Computed values

| Crystal | Space group | expt. | Functional | Result |
|---|---|---|---|---|
| Mn3Rh3Pt2 | No. 65 | - | r²SCAN | maximum spin moment within an atomic sphere 3.88 μ_B |
| La2Pd3Sn2 | No. 12 | - | r²SCAN | width of the energy range where the principal components of Re ε differ in sign 0.00 eV; mean ε2 over 800–2500 nm (interband only, no Drude term) 32 |
| BaCa4Au5 | P4/mmm | - | r²SCAN | Re(ε) at 633 nm -4.0; imaginary dielectric function ε2(633 nm) 4.0 |
| CaLaAu4 | I-4m2 | - | r²SCAN | interband imaginary permittivity ε″ at 0.5 eV 98; interband imaginary permittivity ε″ at 0.75 eV 49; interband imaginary permittivity ε″ at 1 eV 27; interband imaginary permittivity ε″ at 1.25 eV 17; interband imaginary permittivity ε″ at 1.5 eV 18; interband imaginary permittivity ε″ at 2 eV 9.4 |
| C11H11NOS2 | No. 2 | - | r²SCAN+rVV10 | calculated minimum direct band gap 2.38 eV |
| Cu4Au11Zn9 | Cmmm | - | r²SCAN | PDOS(EF) of copper 3d orbitals per eV per atom of Cu 0.077; PDOS(EF) of gold 5d orbitals per eV per atom of Au 0.065; PDOS(EF) of zinc 3d orbitals per eV per atom of Zn 0.005 |
| C13H13N3O2 | No. 4 | - | r²SCAN+rVV10 | me* along b 2.0 m₀; effective electron mass in the a direction 7.7 m₀ |
| V4Ir2CN | No. 164 | - | r²SCAN | average Bader charge of V 1.37 e; average Bader charge of Ir -1.02 e; average Bader charge of C -1.74 e; average Bader charge of N -1.72 e |
| YCrTeO6 | No. 163 | - | r²SCAN + SOC | orbital moment μL of Cr for spins parallel to [−0.02 0 1] -0.026 μ_B; orbital moment μL of Cr for spins parallel to [1 0 0.01] -0.025 μ_B |
| Li6Ir2Ge | No. 166 | - | r²SCAN | PDOS(EF) of iridium 5d orbitals per eV per atom of Ir 0.55; PDOS(EF) of germanium 4s orbitals per eV per atom of Ge 0.029; PDOS(EF) of germanium 4p orbitals per eV per atom of Ge 0.99 |
| C | R-3m | C (Fd-3m): volume = 5.67 Å³/atom (323 K, diffraction) | r²SCAN+rVV10 | V/N 9 A^3/atom |
| LaCuF6 | No. 166 | - | r²SCAN | electron density-of-states effective mass 21 m₀; conduction-band effective DOS at 300 K 2.4e+21 per cm³; energy distance to the next-lowest conduction band with the same spin orientation 0.00 eV; effective mass of holes 8.2 m₀; density of states effective mass of holes 23 m₀; Nv at 300 K 2.7e+21 per cm³ |